DFT results

According to HSE06, ScTi7Mo2Al6 (C2) has an E_form of -0.40 eV/atom. According to PBEsol, a neutral gold self-interstitial in monoclinic Pd3Au8 (No. 12) (33-atom cell) has a near-Fermi-level density of states (DOS, window half-width ≈ 0.4 eV) of 0.352 states/eV per atom. At the r2SCAN level, a thin film exposing the (001) face of RuFeIr3 (about 10 Å thick (on the ordered crystal's own axes), with Co for the outermost Ir) (remark: doubtful) shows a total magnetic moment per atom of 0.77 Bohr magnetons per atom. At the HSE06 level, oxygen-site selenium (next to 3 Nb) in R-diniobium pentoxide (1 in 30) shows a ΔE_sub of 5.03 eV. According to LDA, hexagonal Ti3Nb3Ge2Si(10-10) surface (No. 189) (17.7 Å film) has a near-Fermi-level density of states (DOS, window half-width ≈ 0.2 eV) of 0.722 states/eV per atom. According to r2SCAN, a neutral cadmium self-interstitial in tetragonal CdSnS2 (No. 123) (32-atom cell) has a near-Fermi-level density of states (DOS, window half-width ≈ 0.4 eV) of 0.190 states/eV per atom. At the r2SCAN level, hexagonal Sc2N(11-20) surface (No. 186) (4.8 Å film) shows a near-Fermi-level density of states (DOS, window half-width ≈ 0.2 eV) of 1.288 states/eV per atom. At the LDA level, sulfur-site bromine in stannite-type Cu2HgGeS4 (1 in 16) (remark: doubtful: it includes the strain energy of another functional's geometry) shows a ΔE_sub of 0.62 eV. At the rev-vdW-DF2 level, neutral antisite tungsten on the aluminum sublattice (site 1 of 3) in orthorhombic WAl3 (No. 25) (32-atom cell, Al-rich) (remark: doubtful: it includes the strain energy of another functional's geometry) shows a formation energy E_f of 1.32 eV. At the PBEsol level, the (100) surface of MgCd4O5 (I-4) (3.9 Å film) shows a specific surface energy of 1.29 J/m². At the HSE06 level, neutral antisite gallium on the arsenic sublattice (site 2 of 4) in monoclinic In3Ga2PAs4 (No. 8) (30-atom cell) shows a calculated energy of the lowest unoccupied state relative to the highest occupied state of 0.000 eV. At the HSE12 level, triclinic Mg5Pt20Zn13Sn2 (No. 1) (far pair) (remark: doubtful: it includes the strain energy of another functional's geometry) shows a pair interaction energy (negative = attractive) of 0.140 eV. At the mBEEF level, triclinic Na2Li2HfO4 (No. 2) shows a strong-absorption onset (α = 10 μm⁻¹) of 4.857 eV, a reflectivity at 589 nm of 7.998 %, a refractive index n (λ = 589 nm) of 1.789, an absorption index k at 589 nm of 0.000, a refractive index n (λ = 193 nm) of 2.014 and an absorption index k at 193 nm of 0.521. At the HSEsol level, hexagonal Zr3RhCo2Ga3(10-10) surface (No. 189) (18.0 Å film) (remark: doubtful: it includes the strain energy of another functional's geometry) shows a specific surface energy of 2.43 J/m². At the PBEsol level, the (001) surface of SrPdP (P213) (6.4 Å film) shows a specific surface energy of 1.05 J/m². According to HSE06, the (110) surface of Ag2BiSbSe4 (Imma) (5.7 Å film) has an EA of 3.32 eV. According to SG4, trigonal Mg2HgZnS4 (No. 156) (remark: doubtful: it includes the strain energy of another functional's geometry) has an E_form of -0.85 eV/atom. At the HISS level, orthorhombic La2TaN3O(100) surface (No. 71) (7.9 Å film) (remark: doubtful: it includes the strain energy of another functional's geometry) shows a specific surface energy of 1.32 J/m². At the MEAM (force field) level, cubic Fe7Co (No. 225) shows a bulk modulus K of 187 GPa. At the HSE06 level, monoclinic lithium metaplumbate(010) surface (No. 15) (4.6 Å film) shows a VBM depth below vacuum of 6.12 eV. At the PBEsol level, neutral antisite antimony on the gallium sublattice (3-fold site) in rhombohedral Ga2B5P6Sb (No. 160) (42-atom cell, from the pure elements) (remark: doubtful: the cell's symmetry or starting geometry may have kept it from a lower structure) shows a formation energy E_f of 2.91 eV. According to PET-OMat-S (machine-learned potential), mercury-site zinc in tetragonal Cd2Hg2SeTe3 (No. 115) (1 in 8) has a ΔE_sub of -0.61 eV. According to r2SCAN, selenium-site bismuth (site 1 of 2) in a sheet of Zr3S2Se4 (1 in 12) has a unit cell dimension a of 3.763 angstrom, a cell parameter along the b axis of 19.58 angstrom, a z_max − z_min of the atomic positions of 3.659 angstrom, a ⟨d_NN⟩ (dopant site, 3-fold coordination) of 3.073 angstrom and a relative change in area per atom of -0.448 %. At the vdW-DF3-opt2 level, tetragonal Al2PN (No. 123) shows a volume of 12.6 Å3/atom. At the r2SCAN level, zinc-site antimony in chalcopyrite zinc silicon diarsenide (1 in 16) shows a unit cell dimension a of 5.669 angstrom, a unit-cell parameter c of 10.85 angstrom, a ⟨d_NN⟩ (dopant site, 4-fold coordination) of 2.756 angstrom and a change in cell volume per atom of 1.522 %. At the rVV10 level, monoclinic MnSn2O2Cl2 (No. 12) (remark: not the ground state) shows a minimum optical phonon frequency ω_min at the Γ point (imaginary modes negative) of 79.16 cm-1. According to TM, trigonal MgHgZn2Te4 (No. 156) has a calculated widest gap in the density of states around E_F of 0.719 eV and a calculated energy of the lowest unoccupied state relative to the highest occupied state of 0.719 eV. At the vdW-DF2 level, tetragonal YMnSiN (No. 129) shows a near-Fermi-level density of states (DOS, window half-width ≈ 0.2 eV) of 0.483 states/eV per atom, a spin polarisation of the electronic states near the Fermi level of 48.98 % and a largest local spin magnetic moment μ_spin of 1.253 μ_B. At the HSE06 level, a neutral oxygen self-interstitial in triclinic HFeO2 (No. 1) (32-atom cell) shows a calculated widest gap in the density of states around E_F of 3.335 eV, a calculated energy of the lowest unoccupied state relative to the highest occupied state of 3.335 eV, a net μ_spin per cell of 0.000 μ_B and a largest local spin magnetic moment μ_spin of 4.110 μ_B. According to HSEsol, the (11-20) surface of Pb2SeTe (R3m) (6.5 Å film) has a calculated electronic band gap of 1.45 eV. Experiment gives bulk PbSe0.5Te0.5 (alloy, Fm-3m) a band gap of 0.3 eV (300 K, optical gap). At the r2SCAN level, tetragonal Ag6Al(101) surface (No. 139) (8.7 Å film) shows a specific surface energy of 1.08 J/m². At the PBEsol level, a neutral oxygen vacancy (2-fold site) in monoclinic strontium pyroniobate (No. 12) (33-atom cell, from the pure elements) shows a formation energy E_f of 5.84 eV.